Calculated properties

Formula, Space group, Case, Functional, Remark, Maximum zone-center phonon frequency (no LO-TO splitting) [1/cm], experimental value
wolframite-type MgMoO4, -, -1.2% biaxial strain in the (001) plane, GGA-PBEsol, without LO-TO splitting, 896, -
LaCu2Ge2, "I4/mmm, tetragonal", -, MACE-MPA-0 (machine-learned potential), without LO-TO splitting, 202, -
KBa2SbO, "P4/mmm, tetragonal", -, MACE-MPA-0+D3(BJ) (machine-learned potential), without LO-TO splitting, 270, -
B3 BeS, -, -2% uniaxial strain along [001], r²SCAN, without LO-TO splitting, 564, -
Ti2VSi3, Amm2, -1.6% biaxial strain in the (100) plane, r²SCAN, without LO-TO splitting, 423, -
GaAlPAs, R3m, -, PET-MAD-S 1.6+D3(BJ) (machine-learned potential), without LO-TO splitting, 428, -
ZrTi2GeO8, "Cmmm, orthorhombic", -, GGA-PBEsol, without LO-TO splitting, 794, -
KNaYScSe4, "P2/m, monoclinic", -, r²SCAN, without LO-TO splitting, 250, -
Cu2HgZrSe2Te2, "Fmm2, orthorhombic", +1% biaxial strain in the (100) plane, GGA-PBEsol, without LO-TO splitting, 253, -
ScPdSn, "P6_3mc, hexagonal", -, GGA-PBEsol, without LO-TO splitting, 247, -
In3Al2As5, I-4m2, -, r²SCAN, without LO-TO splitting, 363, -
ordered CdS0.4Te0.6, "I-4m2, tetragonal", -, WC, without LO-TO splitting, 282, -
BeCuGaTe3, "Cm, monoclinic", -, r²SCAN, without LO-TO splitting, 458, -
ordered InP0.8Sb0.2, "Imm2, orthorhombic", -, GFN1-xTB (tight binding), without LO-TO splitting, 344, -
ordered Ga0.125Al0.875N, "Cmmm, orthorhombic", -, GGA-PBEsol, without LO-TO splitting, 763, -
ScHfPtPd, F-43m, -, SevenNet-l3i5 (machine-learned potential), without LO-TO splitting, 181, -
LaTeO3F, "P-1, triclinic", -0.5% uniaxial strain along [100], GGA-PBEsol, without LO-TO splitting, 759, -
Hf2SiO, "P6_3/mmc, hexagonal", -, BEEF-vdW, without LO-TO splitting, 435, -
SrSiF6, "R-3, rhombohedral", on the lattice of CaSiF6, r2SCAN+D3(BJ)-ATM, without LO-TO splitting, 730, -
Ag2CdGeTe2Se2, C2, +0.75% biaxial strain in the (100) plane, GGA-PBEsol, without LO-TO splitting, 246, -
ScCo3B, "Pm-3m, cubic", -, BEEF-vdW, without LO-TO splitting, 670, -
ordered Cd0.25Hg0.5Zn0.25Te, "P-4m2, tetragonal", "+2% biaxial strain in the (110) plane, other dimensions held", GAM, without LO-TO splitting, 142, -
Pd2Ag3, R-3m, -, PET-OMat-S (machine-learned potential), without LO-TO splitting, 182, -
gray tin (Sn), -, -, r²SCAN, without LO-TO splitting, 189, "Sn (diamond cubic (alpha-Sn), Fd-3m): highest zone-centre phonon = 198 cm⁻¹ (film, 300 K, Raman spectroscopy)"
Mo3Ta2NbC6, "P-3m1, trigonal", -, PET-OMAD-S (machine-learned potential), without LO-TO splitting, 699, -
MgBi2HfO6, "R3, rhombohedral", -, r2SCAN+D3(BJ)-ATM, without LO-TO splitting, 701, -
In2Ga2P3Sb, R3m, -, r²SCAN, without LO-TO splitting, 358, -
ZrWS4, "P-6m2, hexagonal", -, HSE06+D3(BJ), without LO-TO splitting, 433, -
Y3Se2SF3, "R32, rhombohedral", -, r²SCAN, without LO-TO splitting, 364, -
YZrSnC, P-6m2, -, PET-OMAD-S (machine-learned potential), without LO-TO splitting, 475, -
NbCo, "P2/m, monoclinic", -, r²SCAN, without LO-TO splitting, 239, -
Cd2In2O5, "R3m, rhombohedral", -, GGA-PBEsol, without LO-TO splitting, 582, -